Benchmark for cubic antiperovskite Ca3AuN

Volume
- calculated, r2SCAN+rVV10: 21.91 Å³/atom
- calculated, MACE-MPA-0 (machine-learned potential): 22.51 Å³/atom
- calculated, r2SCAN+SOC: 22.05 Å³/atom
- calculated, HSE06 hybrid DFT: 22.55 Å³/atom
- calculated, optB86b-vdW: 21.94 Å³/atom
- calculated, optB88-vdW: 22.02 Å³/atom
- calculated, DFT-LDA: 20.87 Å³/atom
- calculated, r2SCAN meta-GGA: 22.18 Å³/atom
- calculated, MS-PBEl: 23.17 Å³/atom
- calculated, PBEsol+D3(BJ): 20.84 Å³/atom
- calculated, GGA-PBE: 22.63 Å³/atom
- calculated, revTPSS: 22.44 Å³/atom
- calculated, SOGGA: 21.66 Å³/atom
- calculated, GGA-PBEsol: 21.66 Å³/atom
- measured: 22.42 Å³/atom (diffraction)

Lattice constant a
- calculated, r2SCAN meta-GGA: 4.806 Å
- calculated, GGA-PBEsol: 4.765 Å
- measured: 4.822 Å (diffraction)